First-principles data

Crystal & Space group & System & Method & Remark & Result & experiment \\
\hline
lithium magnesium vanadium oxide (LiMg$_{3}$V$_{3}$O$_{7}$) & R3 & - & r2SCAN & - & incompressibility 172 GPa & - \\
magnesium manganese oxide (Mg$_{7}$MnO$_{8}$) & Fm-3m & - & r2SCAN+U & - & magnetic moment 0.0 Bohr magnetons per atom & - \\
Ca$_{4}$PrTb$_{3}$Al$_{4}$Te$_{16}$ & P1 & - & r2SCAN+rVV10 & - & E$_{f}$ -1.3 eV atom⁻¹ & - \\
Heusler ScCu$_{2}$Al & - & - & r2SCAN, from the Fermi surface & - & directionally averaged Drude plasma energy 5.24 eV & - \\
CaBi$_{2}$O(BO$_{3}$)$_{2}$ & Pnma & - & r2SCAN & - & ε$_{elec}$ from r2SCAN 4.29 & - \\
LiCuI2 & I-42d & (100) surface & r2SCAN+rVV10 & - & surface formation energy 0.2 J/m^2 & - \\
zirconium ruthenium nitride (Zr$_{8}$Ru$_{2}$N$_{5}$) & P4/nmm & (001) surface & r2SCAN & - & electron work function 1.9 eV & - \\
ScPtAl intermetallic & P-62m & - & r2SCAN & - & square root of the Fermi-surface average of v_F² 4.29 10⁵ m/s; ω$_{p}$,a 3.57 eV; plasma frequency ω$_{p}$ along b 3.57 eV; plasma frequency for light polarized along c 5.66 eV & - \\
aluminum chromium nitride (Al$_{2}$Cr$_{3}$N$_{6}$) & P6$_{3}$22 & - & HSE06 & - & calculated minimum direct band gap 0.34 eV & - \\
KNaZn2H2Te2 & P21/m & - & r2SCAN+rVV10 & - & magnetic moment 0.0 Bohr magnetons per atom & - \\
Cs$_{3}$Sc$_{8}$Zr$_{4}$O$_{8}$N$_{8}$ & P321 & - & r2SCAN+rVV10 & - & calculated density 5.19 g/cc; E$_{hull}$ (compound itself excluded from the hull) 37 meV/atom; crystal binding energy relative to isolated atoms 6.57 eV atom⁻¹; D(E$_{F}$) 0.13 per eV per atom & - \\
Hf3ZrO6 & Cmm2 & - & r2SCAN & - & E$_{f}$ -3.3 eV atom⁻¹ & - \\
In$_{4}$GeTe$_{3}$Se & Pa-3 & - & r2SCAN+rVV10 & - & G 19 GPa; Young's modulus 48 GPa & - \\
europium tantalum oxide (EuTa$_{7}$O$_{19}$) & P6$_{3}$22 & - & r2SCAN & the magnetic order is undecided & magnetic moment 0.0 Bohr magnetons per atom & - \\
gold titanium tin oxide (Au$_{2}$Ti$_{5}$Sn$_{17}$O$_{48}$) & C2 & - & r2SCANh & - & calculated density 6.76 g/cc & - \\
aluminum arsenide (AlAs) & Pbam & - & r2SCAN+rVV10 & - & G 38 GPa; Young's modulus 97 GPa & AlAs (F-43m): shear modulus 44 GPa, Young's modulus 116 GPa \\
Cs2Ti3Bi4Se & R-3m & no spin & r2SCAN+rVV10 & - & calculated density 7.25 g/cc; crystal binding energy relative to isolated atoms 3.47 eV atom⁻¹; D(E$_{F}$) 0.527 per eV per atom & - \\
gallium aluminum arsenide (GaAl$_{4}$As$_{5}$) & Cmc2$_{1}$ & - & r2SCAN+rVV10 & - & G 44 GPa; Young's modulus 111 GPa & - \\
CaNb$_{2}$Ir$_{2}$ intermetallic & I4/mmm & (103) surface & r2SCAN & - & electron work function 3.4 eV & - \\
calcium hafnium oxide (Ca$_{2}$Hf$_{7}$O$_{16}$) & P-31m & - & r2SCAN & - & mean atomic volume 12 A^3/atom & Ca2Hf7O16 (R-3): volume 12.21 Å³/atom (diffraction) \\
Lu$_{2}$Si$_{3}$O$_{3}$N$_{4}$ & P-42$_{1}$m & - & an estimate of Ce³⁺'s light (PBEsol ΔSCF and a learned potential's force constants) & - & Ce(III) luminescence Stokes shift (est.) 0.22 eV; estimated spectral width of each of the two luminescence bands of trivalent cerium at 300 K 205 meV & - \\
potassium calcium yttrium telluride (KCa$_{2}$YTe$_{4}$) & Cmmm & neutral vacant Te site, under tellurium-rich conditions & r2SCAN+rVV10 & - & defect formation enthalpy ΔH$_{f}$ 4.5 eV & - \\
calcium indium iodide (CaIn$_{2}$I$_{4}$) & Pnma & - & HSE06 & - & calculated band gap 2.7 eV & - \\
La2BiSb & P4/mmm & - & r2SCAN & - & magnetic moment 0.0 Bohr magnetons per atom & - \\